formula; space group; case; functional; result; experiment
L10 NiFe; -; +1% biaxial strain parallel to (001); PET-OMat-S (machine-learned potential); volume 11.3 Å³ per atom; unstrained NiFe (P4/mmm): volume 11.49 Å³/atom (diffraction)
zinc-blende cadmium(II) selenide; F4̄3m; +2% biaxial strain parallel to (001); PBEsol0; calculated minimum direct band gap 1.718 eV; unstrained CdSe (sphalerite, F-43m): band gap 1.7 eV (300 K, direct)
hcp elemental lithium; -; -; PBE; bulk resistivity × MFP, c direction 9.533 10⁻¹⁶ Ω m²; -
In5AlP6; Pm; -1% biaxial strain in the (001) plane; PBE; "harmonic mean of the directional hole effective masses 0.163 m0; E_strain 2.243 meV atom⁻¹; mean biaxial stress (tension positive) -1.412 GPa"; -